LiY$_2$Cu$_2$ (space group No. 127), at 4 GPa by hybrid DFT (HSE06) (remark: doubtful) → near-Fermi-level density of states (DOS, window half-width ≈ 0.2 eV) 0.680 states/eV per atom
Pd2CuIn2 (space group I4/mmm) by PET-OMat-S (machine-learned potential) → atomic volume 17.4 A^3/atom
Li$_2$Ba$_2$AsBi (space group No. 38) by DFT (r2SCAN) → atomic volume 30.4 A^3/atom
NiGe (space group C2/m) by MACE-MPA-0 (machine-learned potential) → atomic volume 13.6 A^3/atom; vs expt.: NiGe (Pnma): volume 13.40 Å³/atom (diffraction)
Ti$_2$NbN$_3$ (space group No. 71), -1% biaxial strain in the (010) plane by optB88-vdW → atomic volume 9.9 A^3/atom
Y$_4$Ti$_3$O$_{12}$ (space group No. 148) by DFT (r2SCAN) → atomic volume 11.3 A^3/atom
In$_2$Se (space group No. 194) by DFT (PBEsol) → near-Fermi-level density of states (DOS, window half-width ≈ 0.2 eV) 0.345 states/eV per atom
Bi$_3$Sb$_2$Se (space group No. 71) by optB88-vdW → elastic Debye temperature θ$_D$ 141.0 K
AuSbTe$_2$ (space group No. 65) by PET-MAD-S 1.6 (machine-learned potential) → G$_H$ 25.73 GPa, E$_{VRH}$ 67.80 GPa, polycrystalline Poisson's ratio ν (Hill average) 0.317, longitudinal wave speed c$_L$ in a polycrystal 3.308 km s⁻¹, isotropic aggregate V$_S$ 1.711 km s⁻¹, elastic Debye temperature θ$_D$ 189.9 K
NbMoRuCo (space group F-43m), -1.2% uniaxial strain along [111] by DFT (r2SCAN) → magnetic moment 0.73 μ_B/atom
SrCa$_5$Pt$_3$Li$_3$ (space group No. 8) by DFT (PBEsol) → atomic volume 27.6 A^3/atom
Ag$_2$CuIn$_2$ (space group No. 12), +3% biaxial strain in the (010) plane by DFT (PBEsol) → atomic volume 18.6 A^3/atom